{"compound": "Mn5Si3", "space_group": "P6_3/mcm, hexagonal", "system": "fixed Nb5Si3 cell", "method": "DFT (PBE)", "net magnetization [μ_B/atom]": 1.79}
{"compound": "VAl3N", "space_group": "Pm-3m, cubic", "system": "fixed VFe3N cell", "method": "LAK", "net magnetization [μ_B/atom]": 0.20}
{"compound": "CsVMo2O8", "space_group": "P-3m1, trigonal", "method": "r2SCAN meta-GGA", "net magnetization [μ_B/atom]": 0.17}
{"compound": "CuCd2ZnO4", "space_group": "P3m1", "method": "PBE+D3(BJ)", "net magnetization [μ_B/atom]": 0.08}
{"compound": "WVS2Se2", "space_group": "P3m1, trigonal", "system": "(0001) biaxial strain, ε = +1%", "method": "r²SCAN+rVV10", "net magnetization [μ_B/atom]": 0.16}
{"compound": "K3GdAs2S8", "space_group": "C2/c, monoclinic", "method": "PBE+U", "net magnetization [μ_B/atom]": 0.50}
{"compound": "Sr3Mn2O8", "space_group": "R-3m", "method": "HSE06 hybrid DFT", "net magnetization [μ_B/atom]": 0.31}
{"compound": "α-cobalt", "space_group": "P6_3/mmc, hexagonal", "system": "under biaxial strain of +1.6% in the (0001) plane, other dimensions fixed", "method": "PW91", "net magnetization [μ_B/atom]": 1.56, "measured": "unstrained Co (P63/mmc): saturation moment per atom = 1.72 μB (single crystal, Magnetization curves down to 2.4 K)"}
{"compound": "CoAu6Si", "space_group": "P4/mmm, tetragonal", "method": "r2SCAN meta-GGA", "net magnetization [μ_B/atom]": 0.00}
{"compound": "La2RuAlO6", "space_group": "P4/mmm", "system": "at 3 GPa", "method": "DFT (PBEsol)", "remark": "doubtful", "net magnetization [μ_B/atom]": 0.02}
{"compound": "HfZr2Mn2Ge6", "space_group": "Pmmn, orthorhombic", "method": "DFT (PBE)", "net magnetization [μ_B/atom]": 0.35}
{"compound": "BaSrRu2O6", "space_group": "Amm2, orthorhombic", "system": "(100) biaxial strain, ε = -0.75%", "method": "DFT (PBE)", "net magnetization [μ_B/atom]": 0.11}